Simulation summary

tetragonal Ga3N20O56Sc (I-4, no. 82), (100)-oriented surface / r2SCAN+rVV10 / surface energy γ: 0.23 J/m²
hexagonal intermetallic LaPt5 (P6/mmm, no. 191) / r2SCAN / shear modulus G: 76 GPa / Young modulus: 203 GPa
rhombohedral As3Hf2O12Rb (R-3c, no. 167) / r2SCAN / V/N: 16.2 Å3/atom
La2Zr2O7 (Fd-3m), (211) surface / HSE06, as a correction to r2SCAN (remark: a learned potential puts a cut that couldn't be used 0.42 J/m² lower) / electron affinity (EA) from the HSE06 hybrid functional: 0.71 eV / IP (HSE06, most stable facet): 6.37 eV
orthorhombic holmium ruthenium germanide Ho3Ru2Ge3 (Cmcm, no. 63) / r2SCAN (remark: 4f moments left out) / net spin moment: 0.00 Bohr magnetons per atom
rhombohedral barium oxide Ba2O (R-3m, no. 166) / r2SCAN+rVV10 / shear modulus G: 8 GPa / Young modulus: 22 GPa
half-Heusler NbRuSb (F-43m) / HSE06 / computed energy band gap: 1.02 eV
BaTi4O9 (Pmmn) / the study of doping limits (r2SCAN, against HSE06's band edges) / n-type doping limit below the conduction band minimum: 0.42 eV
orthorhombic Ag2SiTe3 (Imm2, no. 44) / r2SCAN+rVV10 / computed energy band gap: 0.00 eV
KNa2FeO3 (Pnma) / r2SCAN+U / E_form: -1.70 eV/atom
monoclinic Cs12GaHg12Sb11Se36 (Cm, no. 8), (11-2)-oriented surface / r2SCAN (remark: perhaps lowered by a distortion) / surface energy γ: 0.18 J/m²
FeCo6Al5 (Cmmm), (010) surface / r2SCAN / ΔE_ads of undissociated NH3 at the r²SCAN level: -0.63 eV
orthorhombic barium aluminum oxide Ba5Al6O14 (Cmc21, no. 36), (111)-oriented surface / r2SCAN / surface energy γ: 0.84 J/m²
monoclinic AgAuS3Te (P21/m, no. 11) / r2SCANh / computed direct band gap: 1.41 eV / computed band gap with SOC: 0.64 eV / calculated density: 6.22 g/cm^3 / E_hull (compound itself excluded from the hull): 23 meV per atom
monoclinic silver tin ruthenium selenide Ag32Sn7RuSe32 (Cm, no. 8) / HSE06 / computed energy band gap: 0.88 eV
Ga4SnAs2S (I-42m), (211) surface / r2SCAN+rVV10 / surface energy γ: 0.77 J/m²
monoclinic CuGaSSe (Cc, no. 9), Zr-for-Ga substitution (Zr_{Ga}) / the study of a defect in HSE06 (with r2SCAN's lattice and size correction) / ionisation energy of the Zr donor (E_CBM − ED) from HSE06: 0.54 eV / HSE06 depth of the defect's deepest level from the nearer band edge: 0.54 eV
tetragonal AgCuGaInTe4 (I-4, no. 82) / r2SCAN+rVV10 / net spin moment: 0.00 Bohr magnetons per atom
Hf2N (P42/mnm), (111) surface / r2SCAN (remark: on the N side of (111), O next to Hf, H to N) / energy of dissociatively adsorbed H2O with adjacent fragments, using the r²SCAN functional: -2.39 eV
hexagonal yttrium thallium indium selenide Y4TlInSe2 (P-6m2, no. 187), (10-10)-oriented surface / r2SCAN (remark: on the In side of (10−10), with the saddle 0.16 eV below the gas) / DFT-r2SCAN reaction barrier for NH3 dissociation starting from the free molecule and clean surface: 0.00 eV
rhombohedral potassium copper sulfide K3CuS2 (R-3c, no. 167), (21-31)-oriented surface / r2SCAN (remark: may be polar) / surface energy γ: 0.37 J/m²
monoclinic lanthanum chromium oxide La2CrO6 (C2/c, no. 15) / HSE06 / computed energy band gap: 3.29 eV; vs experiment: band gap = 2.39 eV (powder, diffuse reflectance absorption edge)
monoclinic potassium lead telluride K2Pb2Te3 (C2/c, no. 15), (201)-oriented surface / r2SCAN+rVV10 / surface energy γ: 0.29 J/m²
orthorhombic N2SiY3 (Pmmn, no. 59) / r2SCAN+rVV10 / E_form: -1.53 eV/atom